Simulation summary

PET-OMat-S (machine-learned potential) predicts that vanadium monoselenide (VSe) (space group Cmcm, No. 63) (remark: doubtful: it relaxed to a cell whose proportions differ from the given one's by over 8%) has a mean atomic volume of 18 Å³/atom. In experiments on VSe (P63/mmc), the volume is 16.59 Å³/atom (diffraction).